Computed values

| Compound | Space group | System | Functional | Remark | Result | observed |
|---|---|---|---|---|---|---|
| NbCuO3F (010) surface | #2 | - | HSE06, as a correction to r2SCAN+rVV10 | - | ionization energy (HSE06) 7.94 eV; E_vac − EC (HSE06) 4.27 eV | - |
| Sc2Te3 (013) surface | #70 | - | r2SCAN+rVV10 | - | surface energy per unit area 0.5 J/m^2 | - |
| In4AgNi (001) surface | #123 | sites: 1 | RPA, on RPBE's structures | relaxed again to a volume 9% larger than its try's | RPA adsorption energy of H 0.31 eV | - |
| rhombohedral Bi2Se3 | #166 | - | r2SCAN+D4 | - | exfoliation energy normalised by in-plane area 15.6 meV Å⁻²; exfoliation energy excluding the vdW contribution 4.49 meV Å⁻² | - |
| WSeS | #164 | - | r2SCAN+D4 | - | volumetric mass density 8.37 g/cm^3; energy relative to the most stable decomposition products 11 meV per atom | - |
| Nb2CaO6 (111) surface | #200 | - | r2SCAN meta-GGA | about 2.3 eV less on a face of like energy; the crystal distorts in a learned potential | EA (semi-local DFT) 5.33 eV; ionization potential (semilocal DFT) 7.65 eV | - |
| Mn2As2O7 | C2/m | - | r2SCAN+U | - | volumetric mass density 4.41 g/cm^3; energy relative to the most stable decomposition products -8 meV per atom | - |
| V2MnAg2BaO8 | #147 | - | r2SCAN+rVV10 | - | bulk modulus K 95 GPa | - |
| HfSrO3 | #148 | - | PBEsol ΔSCF, scaled to measurement | - | est. first 4f-to-5d transition energy of Ce(III) in absorption 3.69 eV | - |
| LaAs5 (100) surface | #11 | - | RPBE | - | C adsorption energy (RPBE) 4.25 eV | - |
| Ta3Sc2Ge4 | #14 | - | r2SCAN meta-GGA | - | shear modulus 68 GPa; Young's modulus 175 GPa | - |
| Pt6La2Si | #164 | - | r2SCAN meta-GGA | - | shear modulus 49 GPa; Young's modulus 133 GPa | - |
| Pd2Sc7Te2 (010) surface | #44 | - | r2SCAN meta-GGA | - | surface energy per unit area 0.9 J/m^2 | - |
| Ir2Ru (0001) surface | #164 | slab: large | BEEF-vdW, on RPBE's structures | - | BEEF-vdW adsorption energy of SH -1.15 eV | - |
| InLa2O2 | #139 | - | r2SCAN meta-GGA | - | atomic volume 24 A^3/atom | - |
| AgBiOS | P4/nmm | - | HSE06 with spin-orbit coupling | - | calculated band gap 1.1 eV | band gap = 1.5 eV (tetragonal ZrSiCuAs type, powder, diffuse reflectance UV-Vis) |
| AgVS2O8 | #12 | - | r2SCAN+U | - | calculated direct gap Eg^dir 1.17 eV; calculated band gap with SOC 1.13 eV | - |
| Zn3Te2Se | #9 | - | r2SCAN+rVV10 | no self-trapped carrier was found | stabilisation energy of the self-trapped hole relative to the delocalised hole 0.00 eV | - |
| Sn8Ga15PtO32 | #1 | - | r2SCAN meta-GGA | the magnetic order is undecided | largest atomic magnetic moment 0.38 μB; μ_0M_s 0.01 T; energy of the lowest non-ferromagnetic order relative to the ferromagnetic state 0.0 meV per magnetic atom | - |
| Ti2HfN4 | #63 | N_i | r2SCAN meta-GGA | - | N–host binding energy for a single guest atom -3.10 eV; volume change on inserting one N atom 8.8 Å3; net spin moment change of the simulation cell after inserting one nitrogen atom 0.00 μB | - |
| InYO3 | #185 | - | DD-r2SCANH with spin-orbit coupling | - | calculated band gap 4.5 eV | band gap = 3.8 eV (powder, diffuse reflectance edge) |
| Rh7B3 | P63mc | - | r2SCAN, for its lowest face | - | surface energy 2.12 J/m^2; work function Φ 5.18 eV | - |
| HgNa3Rb | #11 | - | r2SCAN+rVV10 | - | volumetric mass density 2.98 g/cm^3; energy relative to the most stable decomposition products 9 meV per atom; cohesion energy 1.09 eV atom⁻¹; DOS(EF) 0.46 per eV per atom | - |
| Y2SbSe | #166 | - | r2SCAN meta-GGA | - | magnetic moment 0.0 μB/atom | - |